Computed values

When Al4Ni3 (C2/m, #12) is calculated with RPBE (remark: doubtful: it includes the strain energy of another functional's geometry), the formation energy is -0.37 eV/atom. We ran SevenNet-0 (machine-learned potential) on an atomically thin sheet of 1T-platinum diselenide (layer number N = 1) (remark: doubtful: it includes the strain energy of another functional's geometry) and found that its formation energy is -0.39 eV/atom. When Mg6Te5Se (P31m, #157) is calculated with PET-OMat-S (machine-learned potential), the formation energy is -0.94 eV/atom. We ran GGA-PBEsol on Sc4Au4SnGe3 (P-43m) and found that its formation energy is -0.76 eV/atom. When a sheet of TaNbW2S8 is calculated with GGA-PBEsol (remark: doubtful: it includes the strain energy of another functional's geometry), the formation energy is -0.97 eV/atom. We ran GGA-PBEsol on a sheet of ZrPtSe2Te2 (Pm) (1 layer) (remark: doubtful: it includes the strain energy of another functional's geometry) and found that its formation energy is -0.75 eV/atom. We ran PW91 on alpha-cristobalite SiO2 (P41212) (remark: doubtful: it includes the strain energy of another functional's geometry) and found that its formation energy is -2.88 eV/atom. In experiments on it, the formation enthalpy is -215.95 kcal/mol (β-cristobalite, 298 K, low-temperature form, below 523 K). When CaFCl (P63/mmc, #194) is calculated with SevenNet-l3i5 (machine-learned potential), the formation energy is -3.14 eV/atom. We ran GGA-PBE on Zn2Hg3Se2Te3 (R3m, #160) and found that its formation energy is -0.30 eV/atom. We ran MACE-MPA-0 (machine-learned potential) on Ni5Gd (P6/mmm, #191) and found that its formation energy is -0.31 eV/atom. Experimentally, it has a formation enthalpy of -165 kJ/mol (powder, direct synthesis calorimetry). When B4 magnesium selenide is calculated with GGA-PBEsol, the formation energy is -1.22 eV/atom. In the lab, MgSe (phase not stated) shows a formation enthalpy of -1.414 eV/atom. We ran GGA-PBEsol on Ga3TiO6 (R3, #146) and found that its formation energy is -2.13 eV/atom. When ZrSi3O8 (Cmmm) is calculated with GGA-PBE (remark: doubtful: it includes the strain energy of another functional's geometry), the formation energy is -2.64 eV/atom. When an atomically thin sheet of BiSb3Se6 is calculated with DFT-LDA (remark: doubtful: it includes the strain energy of another functional's geometry), the formation energy is -0.23 eV/atom. We ran rSCAN on Ba2SrHf3O9 (Cmmm) (remark: doubtful: it includes the strain energy of another functional's geometry) and found that its formation energy is -3.75 eV/atom. When Zn2MgCdO4 (Amm2, #38) is calculated with DFT-LDA, the formation energy is -1.88 eV/atom.